DFT results

At the r2SCAN+D3(BJ)-ATM+SOC level, Bi2SSe2 (space group C2/m) (remark: doubtful: the gap is so narrow that the bands may be crossed or inverted) shows a calculated VBM–CBM gap of 0.06 eV.

At the r2SCAN+rVV10 level, Pt substituting for Mg in zinc-blende MgSe (space group F-43m) (1 in 27) shows a substitution energy of 4.74 eV.

According to GGA-PBEsol, ordered Ba<sub>1.5</sub>Sr<sub>0.5</sub>Ir<sub>4</sub>CuSb<sub>3</sub> (space group Fmm2) has a ΔE<sub>f</sub> of -0.37 eV per atom.

According to HSE, gadolinium niobate (space group I4<sub>1</sub>/amd) has a calculated VBM–CBM gap of 5.61 eV. Experiment gives GdNbO4 (monoclinic fergusonite, C2/c) a band gap of 4.93 eV (powder, UV-vis diffuse reflectance).

According to SOGGA, the point defect Tl<sub>In</sub> (site 2 of 3) in Pt<sub>3</sub>In<sub>2</sub> intermetallic (space group P6<sub>3</sub>/mmc) (substituted fraction x = 1/16) (remark: doubtful) has a N(E) within ~0.4 eV of E<sub>F</sub> of 0.227 states/eV per atom.

According to HSE, the neutral point defect V<sub>S</sub> (site 3 of 3) in Cd<sub>3</sub>Zn<sub>3</sub>TeS<sub>3</sub>Se<sub>2</sub> (space group Cm) (vs. pure elements, 36 atoms/cell) (remark: doubtful: it includes the strain energy of another functional's geometry) has a formation energy E<sub>f</sub> of 2.70 eV.

At the GGA-PBEsol level, zirconium nickel silicide (ZrNiSi) (space group Pnma) shows a ΔE<sub>f</sub> of -0.98 eV per atom.

At the HSE level, MoNb₃CN₂(100) (space group Immm, No. 71) (4.4 Å thick layer) shows a calculated VBM–CBM gap of 0.00 eV.

According to r²SCAN, a neutral Ag vacancy in AgCuS (space group Cmcm) (24-atom cell, from the pure elements) has a formation energy E<sub>f</sub> of -0.07 eV.

According to GGA-PBEsol, the neutral point defect V<sub>Ca</sub> in Ca<sub>2</sub>ZrPd<sub>9</sub> intermetallic (space group P4/mmm) (24-atom supercell) has a N(E) within ~0.4 eV of E<sub>F</sub> of 0.798 states/eV per atom.

At the HSE level, the (100) surface plane of Nb<sub>8</sub>Ir intermetallic (space group I4/mmm) (film 19.4 angstroms in thickness) shows a N(E) within ~0.2 eV of E<sub>F</sub> of 0.729 states/eV per atom.

At the GGA-PBEsol level, strontium vanadium oxide (SrV<sub>3</sub>O<sub>7</sub>) (space group Pmmn) shows a highest spin moment of any atom of 0.736 μ_B.